compound, space group, case, functional, result, experimental value
C₄H₅ClN₂O₄, P2₁/c, -, HSE06+D3, lattice constant a 5.189 Å; lattice constant b 8.556 Å; lattice constant c 15.23 Å; density 1.841 g/cm³; mean distance to the nearest neighbour 1.198 Å; β of the conventional cell 105.5 °, "a = 5.276, b = 8.627 Å (294 K, diffraction, on the paper's own axes)"
NbPt3, Pmmn, -0.5% biaxial strain in the (001) plane, DFT-r2SCAN, lattice constant a 4.567 Å; lattice constant b 5.544 Å; lattice constant c 4.921 Å; density 18.07 g/cm³; mean distance to the nearest neighbour 2.768 Å; shortest distance from Pt to its first shell of neighbours 2.766 Å, "NbPt3 (Pmmn): a = 4.564, b = 5.534 Å (cell quoted from ICSD 645212, on the paper's own axes)"